DFT results

1. orthorhombic Mo-Ag compound MoAg (No. 65): r²SCAN (remark: doubtful: it includes the strain energy of another functional's geometry) formation energy 0.54 eV per atom
2. trigonal Tl-Ga-Bi compound TlGaBi2 (No. 156): GGA-PBE formation energy 0.15 eV per atom
3. rhombohedral lanthanum chromium carbide (LaCr12C6) (No. 166): GGA-PBE formation energy -0.02 eV per atom
4. orthorhombic Ga3AlN2Sb2 (No. 25): GGA-PBEsol formation energy -0.07 eV per atom
5. trigonal Al3B5As8 (No. 156): PBE+D3(BJ) formation energy 0.23 eV per atom
6. cubic PbTiO3 (No. 221), starting symmetry: Pmmm: GGA-PBEsol formation energy -2.35 eV per atom [experimental value: PbTiO3 (P4mm): formation enthalpy = -1191 kJ/mol, or -2.468 eV/atom (single crystal, 298 K, Knudsen effusion mass spectrometry with DSC heat capacities)]
7. hexagonal Au-In compound AuIn3 (No. 194): PBE+D4 (remark: doubtful: it includes the strain energy of another functional's geometry) formation energy 0.00 eV per atom
8. monoclinic ZrTiSiGe (No. 6): LAK formation energy -0.69 eV per atom